Simulation summary

L12 Ni3Sn (Pm-3m) was studied in r2SCAN, where its one-dimensional r.m.s. amplitude of vibration of nickel atoms at 0 K equals 0.042 Å and its one-dimensional r.m.s. amplitude of vibration of tin atoms at 0 K equals 0.032 Å.
Within r²SCAN+rVV10, Mo2TeSeS2 (P3m1, #156) (at 600 K) is found to have a 100 × F_cubic/F_harmonic at classical thermal displacements of 18, a 4ph percentage of the scattering rate of heat-carrying modes of 5 and a percentage of κ_lat carried by phonon coherences of 0.00.
Within r2SCAN, ZnGaAlF6 (P312) is found to have an ion-clamped dielectric constant of 2.38, an ε_ionic of 14.6, a RI of 1.54, a birefringence magnitude of 0.007, a R (below Eg) of 0.045 and an electronic polarizability volume of 9.68 Å³ per formula unit.
Within r2SCAN, delafossite YbAgO2 is found to have an atomic volume of 16 A^3/atom. As measured, it has a volume of 14.95 Å³/atom (diffraction).
Ca2Bi2O2S3 (C2/m) was studied in r2SCAN, where its atomic volume equals 22 A^3/atom.
rhodium sesquioxide (Pbcn, #60) was studied in r²SCAN+SOC (remark: The undoped crystal's own electrons and holes change the coefficient by 10 μV/K or more up to 10¹⁸ per cm³ at 600 K and up to 10¹⁹ at 900 K, and the second set's often at heavier doping and lower temperature too. Those values, of which some even have their sign reversed, hang on the gap, and on giving electrons and holes the same relaxation time. r2SCAN usually makes a gap too narrow. HSE06 gives these bands a gap of 2.53 eV), where its relaxation-time-normalized electrical conductivity of the undoped crystal at 600 K equals 0.0010 ×10¹⁸ per Ω m s and its relaxation-time-normalized electrical conductivity of the undoped crystal at 900 K equals 0.045 ×10¹⁸ per Ω m s.
Within HSE06, electrons in the conduction band of Tm2O2(CN2) (P-3m1, #164) is found to have a Seebeck coefficient α for a doping density of 1e+18/cm³ at 300 K of -447 μV K⁻¹, a Seebeck coefficient α for a doping density of 1e+19/cm³ at 300 K of -254 μV K⁻¹, a Seebeck coefficient α for a doping density of 1e+20/cm³ at 300 K of -95 μV K⁻¹ and a Seebeck coefficient α for a doping density of 1e+21/cm³ at 300 K of -20 μV K⁻¹.
Within r2SCAN, Y5P4S (I4/m, #87) is found to have a phonon energy at which the cumulative resistivity at 77 K reaches 50% of its total of 18 meV.